DFT results

Compound & Symmetry & Case & experiment & Functional & Remark & Result \\
\hline
hexagonal ZnS & - & +0.5% axial strain in the [0001] direction & unstrained ZnS (2H, P63mc): band gap = 3.91 eV (2 K, gap at Gamma) & DFT (PBEsol) & - & calculated band gap 2.13 eV \\
ZrHfSrBaO$_6$ & No. 216 & - & - & HSEsol & - & calculated band gap 4.93 eV \\
AlP$_2$N$_3$ & No. 12 & -0.5% isotropic strain within the (001) plane & - & rev-vdW-DF2 & - & lattice constant a 13.59 Å; lattice constant b 3.140 Å; lattice constant c 8.062 Å; density 2.987 g/cm³; mean distance to the nearest neighbour 1.717 Å; shortest distance from N to its first shell of neighbours 1.659 Å \\
BaCaZr2O6 & P4/mmm & - & - & DFT (PBE) & - & lowest optical phonon at the zone centre (negative if imaginary) -141.1 cm⁻¹; mean electronic relative permittivity 4.757; long-wavelength refractive index (mean over directions) 2.181; birefringence (extraordinary less ordinary index) 0.000 \\
GeSi$_9$ & No. 119 & - & - & DFT-LDA & - & volume 19.8 Å³/atom \\
Nb$_4$HfC$_5$ & No. 166 & -1.2% isotropic strain within the (0001) plane & - & MACE-MPA-0 (machine-learned potential) & - & volume 11.4 Å³/atom \\
2H-Ag & - & - & Ag (Fm-3m): shear modulus = 28 GPa (single crystal); Ag (fcc, Fm-3m): Young's modulus = 76 GPa (annealed), Poisson's ratio = 0.37 (annealed) & DFT (PBE) & - & density of states within about 0.2 eV of the Fermi level 0.293 states/eV per atom; mean Fermi velocity 13.16 10⁵ m/s; shear modulus (Hill average) 27.84 GPa; Young's modulus (Hill average) 75.81 GPa; energy relative to the fcc structure 1.66 meV/atom; Poisson's ratio (Hill average) 0.361 \\
SnNbBa$_2$O$_6$ & No. 123 & - & - & SevenNet-0 (machine-learned potential) & - & lowest optical phonon at the zone centre (negative if imaginary) 76.71 cm⁻¹ \\
NbLiS$_3$ & No. 161 & - & - & MACE-MPA-0+D3(BJ) (machine-learned potential) & - & elastic constant C11 84.99 GPa; elastic constant C12 50.12 GPa; elastic constant C13 38.10 GPa; elastic constant C33 106.3 GPa; elastic constant C44 -2.46 GPa \\
Pb$_2$Si$_3$C$_5$ & No. 8 & - & - & DFT (PBE) & - & volume 13.3 Å³/atom \\
La2CoO4 & Cmce & started as Cmce & - & DFT (PBEsol) & - & energy of formation -2.73 eV/atom \\
mu-Fe$_6$Ta$_7$ & - & +0.8% isotropic strain within the (0001) plane & - & DFT (PBEsol) & - & volume 14.2 Å³/atom \\
TiSn2S4Se2 & P3m1 & +2.25% shear strain between [1-100] and [0001] & - & r²SCAN+D3(BJ) & - & energy relative to the unstrained cell 0.382 meV/atom; shear stress 0.238 GPa \\
FeB-type TiSi & - & - & - & DFT (PBE) & - & volume 14.9 Å³/atom \\
InGaN2 & Cm & -1% uniaxial strain along [010] & - & DFT (PBEsol) & doubtful: the gap is so narrow that the bands may be inverted & hole mass (harmonic mean over directions) 0.147 m_e \\
Al$_3$In$_3$As$_2$Sb$_4$ & No. 8 & +2.25% strain along the [001] axis, no transverse cell relaxation & - & DFT (PBE) & - & energy relative to the unstrained cell 3.939 meV/atom; uniaxial stress, positive in tension 1.791 GPa \\
Co$_3$Fe & No. 123 & +2% isotropic strain within the (100) plane & - & PET-OMat-S (machine-learned potential) & - & energy relative to the unstrained cell 9.068 meV/atom; mean in-plane stress, positive in tension 6.424 GPa \\
AlB$_3$N$_4$ & No. 25 & - & - & rev-vdW-DF2 & - & lattice constant a 2.646 Å; lattice constant b 6.386 Å; lattice constant c 4.717 Å; density 2.405 g/cm³; mean distance to the nearest neighbour 1.503 Å \\
orthorhombic Bi$_2$SiO$_5$ & No. 36 & - & - & DFT (PBEsol) & - & calculated smallest direct gap 2.632 eV \\
BiSb$_3$Te$_6$ & - & atomically thin sheet, under an in-plane biaxial strain of +1% & - & DFT (PBEsol) & - & mean electron mass 0.09 m_e \\
SnZnCdO$_4$ & No. 74 & - & - & DFT (PBEsol) & - & volume 12.8 Å³/atom \\
Co$_3$PtGe$_2$Si$_2$ & No. 38 & - & - & DFT (PBE) & - & energy of formation -0.26 eV/atom \\
Mo$_2$TiSi$_6$ & No. 21 & - & - & DFT-LDA & - & density of states within about 0.2 eV of the Fermi level 0.370 states/eV per atom \\
MnMgSeTe & No. 25 & - & - & DFT (PBEsol) & not the ground state & mean electron mass 1.40 m_e \\
PtGe & P63/mmc & - & PtGe (Pnma): volume = 16.08 Å³/atom (diffraction) & vdW-DF-cx & - & volume 17.4 Å³/atom \\
zinc-blende SnGe & - & - & - & DFT (PBEsol) & without LO-TO splitting & top optical phonon 218 cm-1 \\
NbO & Pm-3m & -1% biaxial strain in the (001) plane & - & DFT (PBEsol) & without LO-TO splitting & top optical phonon 546 cm-1 \\
PbFCl-type BiOBr & - & +1.5% strain along the [100] axis, no transverse cell relaxation & - & r²SCAN+D4 & - & mean electron mass 0.36 m_e \\
Ni$_5$Pt$_4$Fe$_2$Mn & No. 47 & - & - & DFT-LDA & - & net moment 1.14 μB/atom \\
YLaGeI$_2$ & - & atomically thin sheet & - & DFT (PBE) & doubtful: the gap is so narrow that the bands may be inverted & mean electron mass 0.21 m_e \\
Zn$_4$SeS$_3$ & No. 215 & - & - & DFT (PBEsol) & - & volume 20.0 Å³/atom \\
TiHfS$_6$ & - & atomically thin sheet, under an in-plane biaxial strain of +1% & - & PET-MAD-S 1.6 (machine-learned potential) & - & energy relative to the unstrained cell 1.658 meV/atom; mean in-plane stress, positive in tension 1.165 N/m \\